When NiGa (Pm-3m) is measured, the formation enthalpy is -91 kJ/mol (B2). Within RPA, β-NiGa (r2SCAN-optimized structure) is found to have an E_form of -0.38 eV per atom.
Measurements on PbVO3Cl (Pnma) find a = 10.03, b = 5.273, c = 7.173 Å (295 K, powder X-ray diffraction, on the paper's own axes). PbVO3Cl (space group Pnma, No. 62) was studied in SCAN, where its a-axis length equals 10.138 angstrom, its unit-cell parameter b equals 5.261 angstrom and its unit cell dimension c equals 7.156 angstrom.
When BaSnO3 (Pm-3m) is measured, the Debye temperature is 497 K (cubic, single crystal, calorimetric, undoped, flux-grown, specific heat). cubic perovskite BaSnO3 was studied in HSEsol, where its T_Debye equals 529 K.
Experimentally, NbFe2 (P63/mmc) has a formation enthalpy of -14.7 kcal/mol, or -0.212 eV/atom (298 K). C14 Laves phase NbFe2 (space group P63/mmc) was studied in PBE, where its E_form equals -0.15 eV per atom.